According to r²SCAN, Ba3Ge4 (Cmmm) (-0.5% biaxial strain in the (001) plane) has an atomic volume of 31 Å^3/atom. Measurements on unstrained Ba3Ge4 (Cmmm) find a volume of 31.12 Å³/atom (diffraction).
According to r²SCAN, monoclinic Sc2Au2Zn3 (#12) (+2.4% biaxial strain in the (100) plane) has an atomic volume of 18 Å^3/atom.
At the r²SCAN level, rhombohedral Co6Al (#148) (at 3 GPa) shows an atomic volume of 11 Å^3/atom.
At the PBEsol level, monoclinic Al4PAsSb2 (#8) shows an atomic volume of 25 Å^3/atom.
At the r²SCAN level, rhombohedral PbGeSe2 (#166) shows an atomic volume of 26 Å^3/atom.
According to HSE06, tetragonal CuAuAl2Se4 (#82) (at 2 GPa) has an atomic volume of 22 Å^3/atom.
According to r²SCAN, rhombohedral MgBe2Zn2S5 (#160) (R3m order with 40% unlike pairs) has an atomic volume of 18 Å^3/atom.
According to r²SCAN+rVV10, monoclinic Ge2TeSe6 (#12) has an atomic volume of 25 Å^3/atom.
At the PBEsol level, monoclinic Si5C2Sn3 (#8) shows an atomic volume of 19 Å^3/atom.
According to HSEsol, orthorhombic Zr3Bi2Ga (#63) has an atomic volume of 23 Å^3/atom.
According to r²SCAN, tetragonal HZO (#115) (+1.2% biaxial strain in the (001) plane) has an atomic volume of 11 Å^3/atom.
According to r²SCAN, rhombohedral Sr8Ir4CoCu3 (#160) (remark: doubtful) has an atomic volume of 31 Å^3/atom.
At the PBEsol level, cubic NiSeTe (#198) shows an atomic volume of 19 Å^3/atom.
According to PBEsol, monoclinic gallium arsenide (#10) has an atomic volume of 18 Å^3/atom. In the lab, GaAs (F-43m) shows a volume of 22.59 Å³/atom (diffraction).
According to MS2, Ca5Bi2O2 (P4/mmm) (+3.6% biaxial strain in the (001) plane) has an atomic volume of 25 Å^3/atom.
According to r²SCAN, rhombohedral CsCrTe2 (#160) (-0.5% biaxial strain in the (0001) plane) has an atomic volume of 33 Å^3/atom.
At the PBEsol level, tetragonal Ga4Fe4N (#139) shows an atomic volume of 12 Å^3/atom.
At the PET-OMAD-S (machine-learned potential) level, Co6SiGe3 (Cm) (-3.6% uniaxial strain along [001]) shows an atomic volume of 12 Å^3/atom.
At the r²SCAN level, tetragonal Ti3Ru2Fe (#123) (at 12 GPa) shows an atomic volume of 13 Å^3/atom.
According to rev-vdW-DF2, orthorhombic IrBr2I2 (#65) has an atomic volume of 29 Å^3/atom.
According to PET-MAD-S 1.6 (machine-learned potential), trigonal Sn6GeSi5 (#156) has an atomic volume of 28 Å^3/atom.
According to PBEsol, monoclinic Ba2Zn2Se3S (#6) has an atomic volume of 33 Å^3/atom.
According to HSE06, orthorhombic TaNi2B4 (#71) has an atomic volume of 9 Å^3/atom.
At the SevenNet-0 (machine-learned potential) level, tetragonal BaSrCa4P2Bi2 (#99) (P4mm order with 0% unlike pairs) shows an atomic volume of 37 Å^3/atom.